Simulation summary

According to MACE-MPA-0 (machine-learned potential), PtPdNi₂Si₂ in P3m1 has a volume of 14 Å³/atom.
According to GGA-PBEsol, GeSi₅ in P3m1 has a volume of 20 Å³/atom.
In the lab, CsH2PO4 (P21/m) shows a volume of 14.67 Å³/atom (diffraction). According to GGA-PBE, paraelectric cesium dihydrogen phosphate has a volume of 15 Å³/atom.
According to PET-OMat-S (machine-learned potential), In3Ga3Al2P8 in C2 has a volume of 23 Å³/atom.
When CuAu (P4/mmm) is measured, the volume is 14.39 Å³/atom (diffraction). At the EAM (force field) level, CuAu in C2/m shows a volume of 15 Å³/atom.
At the WC level, ordered Zn₀.₇₅Cd₀.₂₅O in P4̄3m shows a volume of 13 Å³/atom.
According to r2SCAN+D3(BJ), ordered GaTe₀.₅Se₀.₅ in R3m has a volume of 27 Å³/atom.
At the GFN1-xTB (tight binding) level, B₆N₃AsP₂ in P31m shows a volume of 9 Å³/atom.
At the SCAN level, ordered InP₀.₅As₀.₅ in Cm shows a volume of 27 Å³/atom.
At the PBE+D3(BJ) level, ordered In₀.₅Ga₀.₅Se in P3̄m1 shows a volume of 27 Å³/atom.
At the optB88-vdW level, SnSi₄Ge₄C in Cm shows a volume of 21 Å³/atom.
According to SevenNet-l3i5 (machine-learned potential), spinel-type Fe₂AlO₄ has a volume of 11 Å³/atom.
In the lab, AlN (P63mc) shows a volume of 10.43 Å³/atom (diffraction). According to GGA-PBE, aluminum nitride in Fm3̄m has a volume of 8 Å³/atom.
At the PET-OMat-S (machine-learned potential) level, Sn₃PbSe₃S in P4/mmm shows a volume of 28 Å³/atom.
At the SevenNet-l3i5 (machine-learned potential) level, YScInGaN₄ in P2/m shows a volume of 12 Å³/atom.
At the MACE-MPA-0 (machine-learned potential) level, SnGeO4 in I-4m2 shows a volume of 13 Å³/atom.